Simulation summary

Within PBEsol+DMFT, Nb2ZnC (P63/mmc, no. 194) is found to have a largest local d moment surviving at long times in the paramagnet of 0.000 μB, a highest instantaneous on-site magnetic moment of the d electrons of 1.707 μB and a quasiparticle mass enhancement 1/Z of 1.090.
Within DFT (r2SCAN), Mg3Zn2O5 (R-3m) is found to have a m_h* (harmonic average over directions) of 1.132 m_e.
ScBiO3 (Cc) was studied in DFT (PBEsol), where its lowest optical phonon frequency at Γ (imaginary shown as negative) equals 23.10 cm⁻¹, its mean clamped-ion dielectric constant equals 5.977 and its orientationally averaged refractive index in the long-wavelength limit equals 2.445.
La4Pt4MgCd (C2/m, no. 12) was studied in hybrid DFT (HSE06), where its formation enthalpy equals -1.04 eV per atom.
PtCo2 (Cmcm, no. 63) was studied in EAM (force field) (remark: without LO-TO splitting), where its highest Γ-point phonon frequency equals 265 cm⁻¹.
LaAsO4 (I41/amd) was studied in r2SCAN+D4 (remark: doubtful: it includes the strain energy of another functional's geometry), where its formation enthalpy equals -2.64 eV per atom. In experiments on LaAsO4 (P21/c), the formation enthalpy is -1556.9 kJ/mol (298 K).
Cs2GeP2 (Ibam, no. 72) was studied in DFT (r2SCAN), where its lowest optical phonon frequency at Γ (imaginary shown as negative) equals 39.27 cm⁻¹, its mean clamped-ion dielectric constant equals 5.287 and its orientationally averaged refractive index in the long-wavelength limit equals 2.299.
Within hybrid DFT (HSE06), Hf2NbC3 (P-3m1, no. 164) (under uniaxial strain of +1.6% in the [0001] direction, other dimensions fixed) is found to have a calculated band-gap energy of 0.00 eV.
Within DFT (r2SCAN), nine-layer rhombohedral BaRuO3 (under uniaxial strain of -1.2% in the [11-20] direction) is found to have a volume per atom of 13.6 Å³/atom. Experiment gives unstrained BaRuO3 (R-3m) a volume of 13.78 Å³/atom (diffraction).
Within DFT (PBEsol), Ni6Ge2Si (P-62m) (-1% biaxial strain in the (0001) plane) is found to have a volume per atom of 11.3 Å³/atom.
Within r2SCAN+SOC, Cu2GeSe2Te (Imm2, no. 44) is found to have a DOS near E_F (about ±0.2 eV) of 0.049 states/eV per atom.
Hg6S2Te3Se (P1, no. 1) was studied in r2SCAN+rVV10, where its volume per atom equals 30.5 Å³/atom.
Al4Te3SeAt4 (P1) was studied in HSE06+D3(BJ), where its m_h* (harmonic average over directions) equals 0.466 m_e and its E_mix (ref. AlSeAt and AlTeAt, both C2/m) equals 5.191 meV atom⁻¹.
Within AM05, ZrPdCu4 (F-43m, no. 216) is found to have a DOS near E_F (about ±0.2 eV) of 0.404 states/eV per atom.
MnCo5Pd2 (I4/mmm, no. 139) was studied in MACE-MPA-0 (machine-learned potential), where its lowest optical phonon frequency at Γ (imaginary shown as negative) equals -29.69 cm⁻¹.
Rb2Li4PSb (Pmm2, no. 25) was studied in DFT (r2SCAN), where its volume per atom equals 26.5 Å³/atom.
Nb5Sn (Cmmm) was studied in DFT (PBEsol), where its formation enthalpy equals -0.12 eV per atom.
CaMg (Cmmm, no. 65) was studied in MEAM (force field), where its volume per atom equals 30.4 Å³/atom.
Sn2HfS2Se4 (P3m1, no. 156) was studied in DFT (LDA), where its calculated band-gap energy equals 0.44 eV.
LaRu2SiAs (I4mm) (+1% biaxial strain in the (001) plane) was studied in HISS, where its calculated band-gap energy equals 0.00 eV.
Within HISS, CaMg5Ge2O2 (Imm2, no. 44) is found to have a volume per atom of 15.8 Å³/atom.
Within DFT (r2SCAN), CuCdSn2Sb4 (I-4, no. 82) is found to have a volume per atom of 32.1 Å³/atom.
CoNiCu (P4mm, no. 99) was studied in vdW-DF-cx (remark: doubtful: it includes the strain energy of another functional's geometry), where its formation enthalpy equals 0.10 eV per atom.
Hg4STe3 (Cm) was studied in r2SCAN+SOC, where its formation enthalpy equals -0.22 eV per atom.
K3ZnF6 (P-1) was studied in vdW-DF3-opt1, where its volume per atom equals 15.9 Å³/atom.
Within r2SCAN+D3(BJ), As4Se3 (R-3m, no. 166) (external pressure of 4.5 GPa) is found to have a lowest optical phonon frequency at Γ (imaginary shown as negative) of 43.03 cm⁻¹.
Ti2CuAg3 (P-6m2, no. 187) ((11-20) plane strained biaxially by +1.5%) was studied in TM (remark: doubtful: the cell isn't fully relaxed), where its volume per atom equals 16.0 Å³/atom.
AgNa2YCl6 (R3, no. 146) was studied in DFT (r2SCAN), where its K_0 equals 28 GPa.
Within DFT (PBEsol), BeAgVO4 (I-4, no. 82) is found to have a static dielectric constant of 8.7.
Within DFT (PBEsol), Sc2TaNbO8 (P2) is found to have a G_H of 69.99 GPa, a VRH-averaged elastic modulus E of 185.8 GPa, a Poisson's ratio (Voigt–Reuss–Hill average) of 0.328, a speed of sound (longitudinal, polycrystalline) of 6.798 km s⁻¹ and a S-wave velocity of the polycrystalline material of 3.443 km s⁻¹.
Within DFT (r2SCAN), Zn6Se5S (P31m, no. 157) is found to have an orientation-averaged phonon thermal conductivity at room temperature of 13.19 W m⁻¹ K⁻¹, a lattice thermal conductivity κ_⊥ (normal to c) at room temperature of 12.92 W m⁻¹ K⁻¹, a lattice thermal conductivity parallel to c (300 K) of 13.73 W m⁻¹ K⁻¹ and a mean κ_lat of the monoisotopic crystal at room temperature of 13.74 W m⁻¹ K⁻¹.
Within hybrid DFT (HSE06), KN3 (P4/mmm, no. 123) is found to have a cell parameter a of 3.617 angstrom, a length of lattice vector c of 5.461 angstrom, a density of 1.886 g/cm^3 and a mean nearest-neighbor separation of 1.629 angstrom. When KN3 (body-centred tetragonal, I4/mcm) is measured, the density is 2.04 g/cm³.